Simulation summary

| Crystal | Symmetry | Case | measured | Method | Remark | Result |
|---|---|---|---|---|---|---|
| O1 S1 Ta1 | Pmn21 | - | - | SCAN | - | theoretical band gap 0.00 eV |
| BaZnOS (barium zinc oxysulfide) | Cmcm | -3% [100] uniaxial strain | unstrained BaZnOS (Cmcm): volume 19.47 Å³/atom (240 K, diffraction) | DFT (LDA) | - | volume 18.3 Å³/atom |
| 3R-molybdenum disulphide | R3m | - | - | r2SCANh | - | theoretical smallest direct gap 2.369 eV |
| wurtzite zinc selenide | P63mc | - | - | DFT-PBEsol | - | energy relative to the zinc blende structure 2.58 meV/atom |
| NaCrSe2 | R-3m | - | volume 20.50 Å³/atom (300 K, diffraction) | DFT-r2SCAN | - | volume 20.7 Å³/atom |
| Mo1 Si6 W2 | C222 | -0.5% [001] uniaxial strain | - | optB88-vdW | - | volume 13.7 Å³/atom |
| Cs2 O4 Si1 Sn1 | P-3m1 | - | - | MACE-MPA-0 (machine-learned potential) | - | elastic constant C11 84.24 GPa; elastic constant C12 90.00 GPa; elastic constant C13 20.45 GPa; elastic constant C33 146.6 GPa; elastic constant C44 29.23 GPa |
| Co1 Fe2 Ni1 | Pmm2 | - | - | DFT-PBEsol | - | volume 10.7 Å³/atom |
| HfZrS2Se2 | - | sheet, +1% biaxial strain in its plane | - | PET-OMat-S+D3(BJ) (machine-learned potential) | - | energy relative to the unstrained cell 2.107 meV/atom; mean in-plane stress, positive in tension 0.845 N/m |
| Ge3 Si2 Sn1 | I-4m2 | +2% biaxial strain parallel to (001) | - | DFT-PBEsol | doubtful: the gap is so narrow that the bands may be crossed or inverted | theoretical band gap 0.03 eV |
| Co1 Fe1 Ni1 Pd1 | Pmmm | -3% [010] uniaxial strain | - | DFT-PBEsol | - | longest distance from Pd to its first shell of neighbours 2.598 Å; mean transverse strain 1.243 % |
| potassium zinc fluoride fluoroperovskite | - | -2.4% [001] uniaxial strain | - | DFT-PBE | - | theoretical band gap 3.66 eV |
| Ba2S3 | I41md | +3% uniaxial strain along [001] | - | vdW-DF-cx | - | mean electron mass 0.58 m_e |
| Nb1 O8 Ta1 Tl6 | Amm2 | - | - | WC | - | theoretical band gap 1.06 eV |
| Mo2 S3 Se1 | P3m1 | - | - | GFN1-xTB (tight binding) | doubtful: it relaxed to a cell whose proportions differ from the given one's by over 8% | volume 18.5 Å³/atom |
| Al2 Ba1 Nb1 O6 | R32 | - | - | DFT-PBEsol | - | energy of formation -2.61 eV/atom |